sodium copper gallium fluoride (Na2CuGaF7) [Imma]; r²SCAN; volume: 12 Å³ per atom
α-Mg3Bi2 [P-3m1]; PBE; volume: 29 Å³ per atom
scandium nickel silicide (ScNiSi) [Pnma]; PBE; volume: 15 Å³ per atom; vs experimental value: volume = 14.81 Å³/atom (diffraction)
nickel beryllium boride (NiBe2B2) [Pnnm]; PBE; volume: 8 Å³ per atom
PdAu2Bi3 intermetallic [P63/mcm]; r²SCAN; volume: 25 Å³ per atom
MoCoBe intermetallic [Cmcm]; r²SCAN; volume: 11 Å³ per atom
YV4Fe8 intermetallic [I4/mmm]; PBE; volume: 13 Å³ per atom
Mn2O(AsO4) [C2/c]; r²SCAN; volume: 12 Å³ per atom
Nb2WBC [Cmcm]; r²SCAN; volume: 13 Å³ per atom
calcium magnesium cadmium telluride (CaMg3CdTe5) [R3m]; r²SCAN; volume: 36 Å³ per atom
potassium lithium lutetium phosphide (K2LiLuP2) [Ibam]; r2SCANh; volume: 27 Å³ per atom
Ba4I3ClF4 [P4mm]; r²SCAN; volume: 28 Å³ per atom
LiPt2 intermetallic [P63/mmc]; r²SCAN; volume: 17 Å³ per atom; vs experimental value: LiPt2 (Fd-3m): volume = 18.29 Å³/atom (diffraction)
L12 Cu3Al [Pm-3m]; r²SCAN; volume: 12 Å³ per atom
CsCrO3Cl [R3m], no spin; r2SCAN+U; volume: 28 Å³ per atom
Cs2CdSn intermetallic [Cmcm]; r2SCAN+rVV10; volume: 45 Å³ per atom
cesium gold fluoride (CsAuF6) [R-3]; r²SCAN; volume: 18 Å³ per atom
BaMn2(PO4)2 [P-3]; r²SCAN; volume: 16 Å³ per atom
potassium molybdenum oxide (K2MoO4) [P-3m1]; r²SCAN; volume: 19 Å³ per atom; vs experimental value: K2MoO4 (C2/m): volume = 18.21 Å³/atom (diffraction)
Sc2CoGa8 intermetallic [P4/mmm]; r²SCAN; volume: 16 Å³ per atom
nickel vanadium oxide (NiVO3) [P-1]; r2SCAN+U; volume: 10 Å³ per atom
Sb3AsO6 [P-1]; r²SCAN; volume: 18 Å³ per atom
lithium manganese nickel germanide (Li3Mn4Ni4Ge4) [P-43m]; r²SCAN; volume: 13 Å³ per atom
rubidium lead yttrium telluride (RbPbY4Te4) [R-3m]; r²SCAN; volume: 33 Å³ per atom